{"formula": "(010) Li₂TeS₃ surface", "sg": "P2₁/c", "case": "17.0 Å film", "xc": "HSE06 hybrid DFT", "electron affinity [eV]": 5.50}
{"formula": "Ca₂Mg₄Zn", "case": "slab cut parallel to the (0001) plane, about 15 Å thick (on the ordered crystal's own axes), with Cd for the outermost Mg", "xc": "r2SCAN meta-GGA", "work function [eV]": 4.05}
{"formula": "TaNbC₂", "sg": "P31m", "case": "neutral Nb-site vacancy (3-fold site), 36-atom cell, from the pure elements", "xc": "r2SCAN+SOC", "remark": "doubtful: it includes the strain energy of another functional's geometry", "formation energy [eV]": 2.62}
{"formula": "orthorhombic molybdenum monoboride", "xc": "PET-OMat-S (machine-learned potential)", "formation energy [eV per atom]": -0.50, "experimental value": "MoB (I41/amd): formation enthalpy -104 kJ/mol (at 298 K)"}
{"formula": "(110) Rb₂VF₂Cl₄ surface", "sg": "C2/m", "case": "11.2 Å film", "xc": "HSE06 hybrid DFT", "surface energy [J/m²]": 0.06}
{"formula": "Ti₆GeSi₂", "sg": "P6̄2m", "xc": "DFT (PBEsol)", "density of states within about 0.2 eV of the Fermi level [states/eV per atom]": 0.606}
{"formula": "AuZn5", "sg": "P-62m", "case": "(10-10) surface, 12.4 Å film", "xc": "HSE06 hybrid DFT", "remark": "doubtful: it includes the strain energy of another functional's geometry", "surface energy [J/m²]": 0.97}
{"formula": "MgCdSeTe", "sg": "R3m", "xc": "DFT (PBEsol)", "volume [Å³ per atom]": 30.2}
{"formula": "(010) LiAg₃Ru₂O₆ surface", "sg": "C2/m", "case": "8.9 Å film", "xc": "DFT (PBEsol)", "work function [eV]": 4.98}
{"formula": "Pb3SSeTe", "sg": "C2/m", "case": "(100) surface, 6.5 Å film", "xc": "optB86b-vdW", "remark": "doubtful: it includes the strain energy of another functional's geometry", "surface energy [J/m²]": 0.65}
{"formula": "Ta₂Mo₃Fe", "sg": "R3̄m", "xc": "MS1", "density of states within about 0.4 eV of the Fermi level [states/eV per atom]": 0.896, "spin polarisation near the Fermi level [%]": 10.23, "largest spin moment on one atom [μB]": 2.302}
{"formula": "Ca₃Pt₂Au", "sg": "Cmmm", "xc": "DFT (PBEsol)", "density of states within about 0.2 eV of the Fermi level [states/eV per atom]": 0.309}